Simulation summary

Calculations on Hf2PdAu3 in P4mm with r²SCAN yield a calculated band gap E_g of 0.0 eV.
Calculations on Sr2CdO3(1 0 0) surface in Immm (10.6 Å thick layer) with rVV10 yield a calculated band gap E_g of 0.7 eV.
In the lab, bulk Ir (Fm-3m) shows a band gap of 0 eV (a metal, no gap). Calculations on iridium(0001) surface in P6_3/mmc (6.6 Å thick layer) with GGA-PBEsol yield a calculated band gap E_g of 0.0 eV.
Calculations on FeCoNi4 in Pmm2 with HISS yield a calculated band gap E_g of 0.0 eV.
Calculations on a (10-10) film of YbZnPb (about 8 Å thick, with Hg for the outermost Zn) with HSE12 yield a calculated band gap E_g of 0.0 eV.
Calculations on WNi3Zn2(1 1 0) surface in P4/mmm (5.6 Å thick layer) with HSE12s yield a calculated band gap E_g of 0.0 eV.
With DD-r2SCANH, we obtain for Zn4SeTe2S in Cm a calculated band gap E_g of 2.2 eV.
Calculations on BeCdO2(1 1 0) surface in I-42d (6.5 Å thick layer) with HSE03 yield a calculated band gap E_g of 3.0 eV.